Simulation summary

## rhombohedral K2 Ni1 O2 (space group R-3m, No. 166)
DFT (r2SCAN) results
volume per atom: 24.1 Å³/atom
lab value: K2 Ni1 O2 (I4/mmm): volume 20.06 Å³/atom (diffraction)